formula & space group & case & theory & remark & result & observed \\
\hline
CoAs & Pnma & - & GGA-PBE & - & unit-cell parameter a 5.266 Å; cell length b 3.494 Å; c-axis length 5.861 Å; ρ_calc 8.245 g/cm³; avg. NN distance rNN 2.313 Å; shortest As–neighbor distance in the first coordination shell 2.313 Å & a = 5.286, b = 3.488, c = 5.867 Å (diffraction, on the paper's own axes), density 8.22 g/cm³ (300 K) \\
HgZn5O6 & P3m1 & - & SevenNet-0 (machine-learned potential) & without LO-TO splitting & highest optical phonon frequency at Γ 532 cm-1 & - \\
ordered SnGe0.5Si1.5N4 & C2, No. 5 & +1.6% equibiaxial strain in (001) & GGA-PBE & - & elastic strain energy 7.015 meV/atom; mean biaxial stress (tension positive) 6.010 GPa & - \\
IrCoGeSi & P2_1, No. 4 & +2% strain applied along the [001] axis & PET-OMat-S (machine-learned potential) & - & volume 13.4 Å3/atom & - \\